* rock-salt LaSb [Fm-3m, #225]: r2SCAN+rVV10 calculated E_gap 0.00 eV [lab value: band gap 0 eV (NaCl type, a metal, no gap)]
* SrPbHf2O6 [R3, #146]: HSE06 calculated E_gap 4.53 eV
* CuNiF8 [C2/m, #12]: HSE06 calculated E_gap 0.00 eV
* Sn2GeSi [P-1, #2]: r2SCAN calculated E_gap 0.00 eV
* InMo3O3 [C2/m, #12]: r2SCAN calculated E_gap 0.00 eV
* Rb7Li5Cd3Mn2Fe2Se14 [C2, #5]: r2SCAN+rVV10 calculated E_gap 1.39 eV
* WO3 [P31c]: HSE06 calculated E_gap 3.71 eV [lab value: WO3 (P21/c): band gap 2.7 eV (n-type)]
* Fe9O11(OH)4Br [P1]: r2SCAN+U+rVV10 calculated E_gap 2.01 eV
* AlGe4 [Pmm2, #25]: r2SCAN calculated E_gap 0.00 eV
* CsLiGe2 [Fd-3m], start: HSE06: GW (G₀W₀@HSE06) calculated E_gap 1.49 eV
* NiAs-type MnSe [P63/mmc, #194]: HSE06 calculated E_gap 2.20 eV [lab value: MnSe (NaCl type, Fm-3m): band gap 2.5 eV]
* Na7Li4Cu3SnTe9 [C2221]: HSEsol calculated E_gap 1.11 eV
* MgMoO4 [F-43m, #216]: HSE06 calculated E_gap 5.95 eV [lab value: MgMoO4 (C2/m): band gap 4.97 eV (single crystal, optical absorption edge)]
* HfCrSn2 [P4/nmm, #129], spin polarization neglected: r2SCAN calculated E_gap 0.00 eV
* CsFeSiO4 [Pna21]: HSE06 calculated E_gap 4.64 eV
* CaFe8In4V2O24 [C2/m, #12]: r2SCAN+U calculated E_gap 2.07 eV